[AM05] Sc3InAl2N6 in No. 99 (remark: doubtful: it includes the strain energy of another functional's geometry): E_form = -1.46 eV per atom
[PET-OMat-S (machine-learned potential)] DyCo2SnGe in No. 107: elastic modulus C44 = 61.23 GPa
[PBEsol] 4H-Ag, started as P63/mmc: Debye temperature from elastic constants = 234.7 K; vs experiment: Ag (phase not stated): Debye temperature = 225 K (limit as T approaches 0 K)
[PBE0@PBE] WSSe in No. 160: calculated minimum direct band gap = 3.022 eV; vs experiment: WSSe (alloy, P63/mmc): optical gap = 1.77 eV (1 layer, micro-photoluminescence peak)
[r2SCAN] PtNi3Si4 in No. 6, -1.5% biaxial strain in the (001) plane: density of states N(E) averaged over approximately E_F ± 0.2 eV = 0.265 states/eV per atom
[PBE] HfMoO5 in No. 31, +2.4% uniaxial strain along [010], other dimensions held: calculated bandgap energy = 0.71 eV
[PBE] K2MgSnF6 in No. 12: V/N = 16.2 Å³/atom
[PBEsol] CoAg2Cu2 in No. 160, +1% biaxial strain in the (0001) plane: V/N = 13.6 Å³/atom
[revPBE+D3(BJ)] anti-CdCl2-type Cs2O in No. 166: electron band mass = 0.36 mₑ
[LDA] MgGeN2 in No. 160, -2% biaxial strain in the (0001) plane: V/N = 11.3 Å³/atom
[PBE] rhombohedral BaTiO3, -2.4% biaxial strain in the (0001) plane (remark: without LO-TO splitting): highest Γ-point phonon frequency = 547 cm-1; vs experiment: unstrained BaTiO3 (R3m): highest zone-centre phonon = 522 cm⁻¹ (single crystal, Raman scattering)
[r2SCAN] SnCaHf2O6 in Amm2: lowest ω_opt(Γ) (< 0 if imaginary) = -102.9 cm-1